Computed values

- orthorhombic Cu₅AuSn₂ in Amm2, orthorhombic, under biaxial strain of +0.5% in the (010) plane: GGA-PBEsol unit cell dimension a 4.303 Å, length of lattice vector b 5.660 Å, unit cell dimension c 9.734 Å, crystallographic density D_x 10.54 g/cm³, average nearest-neighbor distance 2.636 Å, shortest center-to-vertex distance in the Cu coordination polyhedron 2.573 Å
- γ-germanium monotelluride: MACE-MPA-0 (machine-learned potential) (remark: doubtful: it includes the strain energy of another functional's geometry) ΔH_f -0.1 eV per atom; vs observed: GeTe (R3m): formation enthalpy = -49.6 kJ/mol, or -0.257 eV per atom (at 298 K)
- Ba3RhNbO7 in I4mm: MACE-MPA-0 (machine-learned potential) volume per atom 16 A^3/atom
- orthorhombic ScSn₂NbO₆ in Amm2, orthorhombic: MACE-MPA-0 (machine-learned potential) G_H 29.02 GPa, modulus of elasticity (Hill average) 78.41 GPa
- monoclinic ordered Mg₀.₂₅Hg₀.₇₅S₀.₇₅Se₀.₂₅ in Pm, monoclinic: PBE0@PBE calculated minimum direct energy gap 1.510 eV
- rhombohedral AlGaO₃ in R3c, rhombohedral, uniaxial strain ∥ [0001]: +1%, transverse dimensions constant: LDA average electron effective mass 0.35 m0
- cubic TiNbMo₂ in Fm3̄m, cubic: GGA-PBE unit cell dimension a 6.394 Å, crystallographic density D_x 8.452 g/cm³, average nearest-neighbor distance 2.769 Å
- orthorhombic ScPb₂NbO₆ in Amm2, orthorhombic: GGA-PBE calculated minimum direct energy gap 2.860 eV; vs observed: ScPb2NbO6 (alloy, Pm-3m): band gap = 3.2 eV (optical absorption edge)
- HfTiC2 in Pmmn: SevenNet-l3i5 (machine-learned potential) lowest zone-center optical phonon frequency (negative if imaginary) 124.9 cm-1
- BiSe2 in Pa-3: PBE+D3(BJ) crystallographic density D_x 7.125 g/cm³, average nearest-neighbor distance 2.888 Å, unit cell dimension a 6.993 Å, minimum nearest-neighbour distance for Bi 2.914 Å
- Ti3V3C2N4 in C2/m, +1.2% biaxial strain in the (001) plane: GFN1-xTB (tight binding) volume per atom 9 A^3/atom
- PtSe₂ (platinum diselenide), 2D sheet: GFN1-xTB (tight binding) average in-plane Young's modulus of the sheet 46.36 N/m